Crystal  Space group  Functional  Bulk modulus B [GPa]  lab value
CsRbPtCl<sub>4</sub>Br<sub>2</sub>  I-4m2, No. 119  GGA-PBEsol  12  -
PbZnS<sub>2</sub>  P4/mmm, No. 123  SOGGA  71  -
W4AuGeC2  P-6m2  HSE06 hybrid DFT  262  -
MoTe<sub>2</sub>  C2/m, No. 12  rVV10  41  MoTe2 (P63/mmc): bulk modulus 39.4 GPa (by x-ray diffraction under pressure, on a powder)